Simulation summary

- Li2GeO3 in Cmc21: r2SCANh bulk modulus B 77 GPa
- Ba2CuTeO6 in C2/m: B3LYP (remark: it relaxed far from the starting structure) calculated band gap 3.39 eV
- Ba2Cu3O4Cl2 in I4/mmm, no. 139: LAK a 5.560 Å, unit-cell parameter c 14.192 Å; vs expt.: a = 5.514, c = 13.824 Å (polycrystal, 298 K, XRD Rietveld refinement)
- AgBiP2S6 in P-1: r2SCAN0 formation energy per atom -0.37 eV per atom
- beta-PdH: PBE0 a 4.093 Å; vs expt.: a = 4.11 Å (β, NaCl type, extrapolated to stoichiometric PdH)
- HgF in I4/mmm, no. 139: r2SCAN+rVV10 formation energy per atom -1.38 eV per atom; vs expt.: formation enthalpy -1.257 eV/atom (298.15 K)
- zircon ErVO4: LAK volume 13.2 Å3/atom; vs expt.: volume 13.17 Å³/atom (diffraction)
- ScF3 in Pm-3m, no. 221: optB86b-vdW C33 245 GPa, C44 18.5 GPa, C66 18.5 GPa
- yellow-phase CsSnI3 in Pnma, no. 62, structure from r2SCAN with the rVV10 vdW correction: hybrid DFT (HSE06) calculated band gap 2.68 eV
- AlN in F-43m: revPBE+D3 volume 10.4 Å3/atom; vs expt.: AlN (P63mc): volume 10.43 Å³/atom (diffraction)
- ferroelectric NaNO2: SCAN isotropic modulus of rigidity 13.8 GPa, orientation-averaged Young's modulus 36.3 GPa, isotropic Poisson ratio ν 0.312, C11 36.3 GPa, C12 26.2 GPa, C13 12.4 GPa
- orthoferrite SmFeO3 in Pnma, no. 62, structure from r2SCAN with a Hubbard U correction: r2SCANh (remark: 4f levels left out) calculated direct gap Eg^dir 3.08 eV; vs expt.: optical gap 2.06 eV
- columbite NiNb2O6: vdW-DF-cx formation energy per atom -2.32 eV per atom
- K2WO4 in C2/m, no. 12: optB88-vdW calculated band gap 4.62 eV
- chalcopyrite CdSnP2 in I-42d, no. 122: revPBE a 6.027 Å, unit-cell parameter c 11.798 Å; vs expt.: a = 5.901, c = 11.514 Å (chalcopyrite, 298 K)
- bismuthinite (Bi2S3) in Pnma: DFT (r2SCAN) volume 26.1 Å3/atom; vs expt.: volume 25.35 Å³/atom (diffraction)
- α-MnAs in P63/mmc: OFR2 a 3.663 Å, unit-cell parameter c 5.439 Å; vs expt.: a = 3.71, c = 5.691 Å (NiAs type, 293 K)
- GaMo4S8 in F-43m: OFR2 a 9.724 Å; vs expt.: a = 9.74 Å (diffraction)
- delafossite CuFeO2 in R-3m: r2SCANh calculated direct gap Eg^dir 1.70 eV
- Zr2Ag in I4/mmm, no. 139: AM05 volume 20.6 Å3/atom; vs expt.: volume 21.08 Å³/atom (diffraction)
- monoclinic La2Ti2O7: r2SCAN+rVV10 volume 12.6 Å3/atom; vs expt.: volume 12.65 Å³/atom (diffraction)
- Ag8SnSe6 in Pmn21: DFT-PBEsol formation energy per atom -0.11 eV per atom; vs expt.: formation enthalpy -320.4 kJ/mol, or -0.2214 eV/atom (298 K, EMF)
- ReSi in P213: r2SCAN+rVV10 volume 13.5 Å3/atom; vs expt.: volume 13.61 Å³/atom (diffraction)
- C14 TiMn2: optB86b-vdW formation energy per atom -0.32 eV per atom; vs expt.: formation enthalpy -87 kJ/mol (give or take 0.023, at 298 K, by drop calorimetry)
- α-BeH2: PET-OMATPES (a learned potential that was trained on r2SCAN), at its own relaxed structure and not DFT's volume 7.9 Å3/atom; vs expt.: volume 8.09 Å³/atom (diffraction)
- scheelite-type BaWO4: DFT (r2SCAN) a 5.662 Å, unit-cell parameter c 12.741 Å; vs expt.: a = 5.614, c = 12.715 Å (tetragonal)
- NaOsO3 in Pnma: PBE0 (remark: in its own antiferromagnetic order) total magnetic moment per atom 0.00 μB per atom
- EuZnGeS4 in Fddd, no. 70: r2SCANh formation energy per atom -1.15 eV per atom
- CsSmCdSe3 in Cmcm, no. 63: optB88-vdW a 4.333 Å, b-axis lattice constant 15.849 Å, unit-cell parameter c 11.274 Å; vs expt.: a = 4.3, b = 15.779, c = 11.201 Å (153 K, diffraction, on the paper's own axes)
- CuHg(SeO3)2 in P2_1/c, no. 14: r2SCAN+D4 calculated band gap 1.72 eV
- B1 YN: HSE06+D3 calculated direct gap Eg^dir 1.45 eV; vs expt.: smallest direct gap 1.45 eV (powder, optical absorption edge)
- EuMg2Sb2 in P-3m1, no. 164: revPBE volume 30.6 Å3/atom; vs expt.: volume 29.49 Å³/atom (diffraction)